Calculated properties

According to hybrid DFT (HSE06), cubic perovskite caesium tin bromide has a computed E$_{g}$ of 0.82 eV.
Measurements on CsSnCl3 (Pm-3m) find a volume of 33.35 Å³/atom (diffraction). At the DFT (PBEsol) level, cubic CsSnCl3 in Pm-3m shows an average volume per atom of 33.4 Å^3/atom.
At the PBE+D3 level, a two-dimensional crystal of Bi1 Sb1 Se1 Te2 (2L, θ = 180°, Te atop Se) shows a computed minimum vertical band gap of 0.577 eV.
At the DFT-LDA level, a two-dimensional crystal of NbS$_{2}$ (niobium(IV) sulfide) (180°-twisted bilayer, S-on-S stacking) shows a mean density of states in a window of roughly ±0.2 eV centred on E$_{F}$ of 0.564 states/eV per atom.
According to DFT (PBEsol), CuAu-ordered AlGaN2 in P-4m2 (1 + 1 superlattice) has an average volume per atom of 10.9 Å^3/atom.
According to PET-MAD-S 1.6+D3(BJ) (machine-learned potential), InGaAl2P4 in Pm (2 + 2 superlattice) has an average volume per atom of 21.4 Å^3/atom.
At the DFT-LDA level, orthorhombic Al1 As2 Ga1 In2 P2 in Pmm2, no. 25 (3/3 superlattice) shows a mean nearest-neighbour (NN) distance of phosphorus for a coordination number of 4 of 2.452 Å.
According to SCAN, trigonal Ge2 Pb1 Si1 in P3m1, no. 156 has a mean density of states in a window of roughly ±0.4 eV centred on E$_{F}$ of 0.125 states/eV per atom.